| Formula | Symmetry | System | Theory | Remark | Result | expt. |
|---|---|---|---|---|---|---|
| YRu2Si2 | I4/mmm, No. 139 | at 4 GPa | PBEsol | without LO-TO splitting | highest zone-center phonon frequency 420 cm-1 | - |
| ordered Ta0.5Nb0.5C | P-6m2, No. 187 | -2.4% biaxial strain in the (11-20) plane | PBE | - | volume 11.3 Å³/atom | - |
| ordered In0.5Ga0.5Se | I222, No. 23 | +0.5% uniaxial strain along [010] | MACE-MPA-0 (machine-learned potential) | - | energy relative to the unstrained cell 0.077 meV/atom; uniaxial stress, positive in tension 0.182 GPa | - |
| NaCl-type ZrAs | - | - | LDA | - | volume 19.2 Å³/atom | ZrAs (P63/mmc): volume 20.16 Å³/atom (diffraction) |
| ordered Sn0.5Si0.5O2 | Cmmm, No. 65 | on the lattice of SnGeO4 | CHGNet 0.3.0 (machine-learned potential) | - | shear modulus (Hill average) 41.11 GPa; Young's modulus (Hill average) 111.8 GPa; Poisson's ratio (Hill average) 0.360; longitudinal speed of sound in a polycrystal 5.993 km/s; transverse speed of sound in a polycrystal 2.805 km/s; elastic Debye temperature 420.6 K | - |
| SrAl2Si2 | P-3m1 | - | PBE | - | lattice constant a 4.209 Å; lattice constant c 7.445 Å; density 2.875 g/cm³; mean distance to the nearest neighbour 2.667 Å | a = 4.183, c = 7.41 Å (single crystal, 90 K, single-crystal diffraction) |
| Ge2Sb2Te5 | Cm, No. 8 | - | SevenNet-0 (machine-learned potential) | - | formation energy -0.10 eV/atom | Ge2Sb2Te5 (layered tetradymite-like, P-3m1): formation enthalpy -96.16 kJ/mol, or -0.1107 eV/atom (298 K, silver-saturated, extrapolated from 455-505 K, EMF of galvanic cells) |
| Ba3PbO | Pm-3m, No. 221 | on the lattice of Sr3PbO | CHGNet 0.3.0 (machine-learned potential) | - | shear modulus (Hill average) 17.69 GPa; Young's modulus (Hill average) 48.83 GPa; elastic constant C11 119.4 GPa; elastic constant C12 42.55 GPa; elastic constant C44 9.89 GPa; Poisson's ratio (Hill average) 0.381 | - |
| Ta2O5 | Pbam, No. 55 | +1.12% shear strain between [010] and [100] | PBEsol | - | mean distance to the nearest neighbour 1.864 Å; shortest distance from O to its first shell of neighbours 1.819 Å; longest distance from O to its first shell of neighbours 2.043 Å | - |
| MnCuF4 | Cmmm, No. 65 | - | PBEsol | - | density 4.553 g/cm³; mean distance to the nearest neighbour 1.979 Å; lattice constant a 6.630 Å; lattice constant b 6.684 Å; lattice constant c 3.201 Å; mean distance from the Cu site to its 6 nearest neighbours 2.081 Å | - |
| LiV2O4 | P21/m, No. 11 | -4.5% uniaxial strain along [001] | r2SCAN | doubtful: so small a gap may close between the k-points | calculated band gap 0.06 eV | - |
| Li2CuSb | F-43m, No. 216 | +2% biaxial strain in the (001) plane | GW (G0W0@LDA) | - | calculated smallest direct gap 1.367 eV | - |
| ordered Hf0.4Zr0.6S2 | - | 2D slab | HSE06@PBE | - | calculated smallest direct gap 2.250 eV | - |
| CoRh2CuAl8 | Cmmm, No. 65 | -2% biaxial strain in the (100) plane | CHGNet 0.3.0 (machine-learned potential) | - | energy relative to the unstrained cell 5.198 meV/atom; mean in-plane stress, positive in tension -2.443 GPa | - |
| PtSTe | P2/m, No. 10 | Pm order with 67% unlike pairs | PBE+D3(BJ) | - | volume 21.2 Å³/atom | - |
| CdI2-type HfS2 | - | -2% biaxial strain in the (0001) plane | PBE+D3(BJ) | - | calculated smallest direct gap 1.667 eV | - |